Ag$_{2}$FBr (space group #123) / LDA / theoretical bandgap energy 0.00 eV
SiGe (space group #194) / GFN1-xTB (tight binding) / mean density of states in a window of roughly ±0.2 eV centred on E$_{F}$ 0.488 states/eV per atom / mean Fermi velocity ⟨v$_{F}$⟩ 6.331 10⁵ m/s / total energy with respect to the P3m1 structure 364.4 meV per atom
Zr2InC MAX phase (space group P63/mmc), +1.5% biaxial strain in the (0001) plane / r2SCAN / mean density of states in a window of roughly ±0.2 eV centred on E$_{F}$ 0.265 states/eV per atom / elastic strain energy 7.396 meV per atom / half-trace of the in-plane stress tensor (compression negative) 4.237 GPa
GaN (gallium(III) nitride), -1.2% [1$\bar{1}$00] uniaxial strain / GFN1-xTB (tight binding) / lowest optical-branch frequency at the BZ center (negative for an imaginary mode) 97.25 cm-1
Hf$_{3}$Ni$_{2}$Si$_{3}$ (space group #63), (100) in-plane biaxial strain of +3.6% / PET-MAD-S 1.6 (machine-learned potential) / volume 15.6 Å3/atom; vs experimental value: unstrained Hf3Ni2Si3 (Cmcm): volume 15.35 Å³/atom (diffraction)
CuAsCl$_{4}$ (space group #12) / LDA (remark: doubtful: the gap is so narrow that the bands may be inverted) / hole effective mass (harmonic mean over directions) 1.602 mₑ
CsCu2Cl3 (space group Cmcm), +0.8% biaxial strain in the (001) plane / r2SCAN / volume 26.5 Å3/atom; vs experimental value: unstrained CsCu2Cl3 (Cmcm): volume 26.32 Å³/atom (diffraction)
TaNbCN (space group #8), +1.2% [100] uniaxial strain / optB88-vdW / theoretical bandgap energy 0.00 eV
PbZrO$_{3}$ (lead zirconium oxide) (space group #38) / PBEsol (remark: without LO-TO splitting) / ω$_{max}$(Γ) 555 cm-1
MgZnO2 (space group R-3m), -2.4% biaxial strain in the (0001) plane / PBE0@PBE / theoretical bandgap energy 5.06 eV; vs experimental value: Mg0.5Zn0.5O (alloy): band gap 4.5 eV (film, metastable solid solution)
K$_{2}$AuSbCl$_{6}$ (space group #225), cell parameters taken from K$_{2}$AgSbCl$_{6}$ / HSEsol / theoretical bandgap energy 0.84 eV
NbPtSi$_{2}$ (space group #11), at a pressure of 6 GPa / PET-OMAD-S (machine-learned potential) / volume 14.6 Å3/atom
c-hafnium dioxide / r2SCAN+rVV10 / theoretical min. direct gap 4.341 eV; vs experimental value: HfO2 (phase not stated): smallest direct gap 5.9 eV
KBiV$_{2}$O$_{6}$ (space group #99) / r2SCAN / magnetization M 0.00 μB/atom
Mg4I5Br3, sheet, +3% biaxial strain in its plane / PBEsol / elastic strain energy 9.528 meV per atom / mean in-plane stress (σ$_{xx}$ + σ$_{yy}$)/2 (negative in compression) 1.062 N/m
Sr$_{2}$ZnN$_{2}$ (space group #139), (001) in-plane biaxial strain of -1% / PBE / lowest optical-branch frequency at the BZ center (negative for an imaginary mode) 108.8 cm-1